DD-r2SCANH gives KNaOsO4 (I-4) a computed smallest direct gap of 5.073 eV.
rSCAN gives RbGaGe (rubidium gallium germanide) (P6_3/mmc) (at the lattice parameters of KGaGe) a computed band gap of 0.37 eV.
PET-MAD-S 1.6 (machine-learned potential) predicts that MgAg2GeSe4 (I-4) has a shear modulus (Hill average) of 13.13 GPa, a Young's modulus (Hill average) of 36.06 GPa, an elastic constant C11 of 59.25 GPa, an elastic constant C12 of 42.89 GPa, an elastic constant C13 of 41.37 GPa and an elastic constant C33 of 55.17 GPa.
DFT (r2SCAN) predicts that intermetallic Ni2AuCu (P4/mmm) (remark: without LO-TO splitting) has a highest zone-center phonon frequency of 248 cm⁻¹.
HISS+SOC predicts that MgAu2O4 (magnesium gold oxide) (I4_1/a) has a computed band gap of 3.79 eV.
DFT (PBEsol) gives intermetallic Cd2AgZn (P4mm) (at the lattice parameters of Au2AgZn) (remark: doubtful) a mean Fermi velocity of 12.34 10⁵ m/s.
SOGGA gives Ca2SbBr (P4/mmm) a volume of 29.4 Å³ per atom.
PET-OMat-S (machine-learned potential) gives In2GaAsBi2 (Cm) (remark: without LO-TO splitting) a highest zone-center phonon frequency of 137 cm⁻¹.
PET-OMAD-S (machine-learned potential) predicts that Ag2AlBSe4 (I-4) has a shear modulus (Hill average) of 17.07 GPa, a Young's modulus (Hill average) of 47.30 GPa, an elastic constant C11 of 92.14 GPa, an elastic constant C12 of 62.04 GPa, an elastic constant C13 of 58.03 GPa and an elastic constant C33 of 82.32 GPa.
DFT (r2SCAN) predicts that Mg2Ge4Te3Se3 (Cm) has a mean electron effective mass of 0.27 electron masses.
In experiments on PtCoO2 (delafossite, R-3m) at ambient pressure, a = 2.82, c = 17.8 Å. DFT (r2SCAN) predicts that PtCoO2 (platinum cobalt oxide) (R-3m) (10 GPa) has a lattice constant a of 2.784 Å, a lattice constant c of 17.73 Å, a density of 11.97 g/cm³, a mean distance to the nearest neighbour of 1.904 Å, a shortest distance from Co to its first shell of neighbours of 1.878 Å and a longest distance from Co to its first shell of neighbours of 1.878 Å.
hybrid DFT (HSE06) predicts that intermetallic La2AgSn (Fm-3m) (remark: doubtful: it includes the strain energy of another functional's geometry) has a formation energy of -0.63 eV per atom.
PET-MAD-S 1.6 (machine-learned potential) gives K2CaZnF6 (potassium calcium zinc fluoride) (Fm-3m) a shear modulus (Hill average) of 29.35 GPa, a Young's modulus (Hill average) of 76.62 GPa, an elastic constant C11 of 129.1 GPa, an elastic constant C12 of 33.85 GPa, an elastic constant C44 of 21.01 GPa and a Poisson's ratio (Hill average) of 0.305.
PBE0 gives Pb2SnSTe2 (Imm2) a volume of 31.2 Å³ per atom.
MACE-MPA-0 (machine-learned potential) gives Pb5SSeTe3 (R3m) (remark: doubtful: it relaxed to a cell whose proportions differ from the given one's by over 8%) a formation energy of -0.31 eV per atom.
DFT (PBEsol) predicts that Lu2O2Te (P-3m1) has a computed smallest direct gap of 0.333 eV.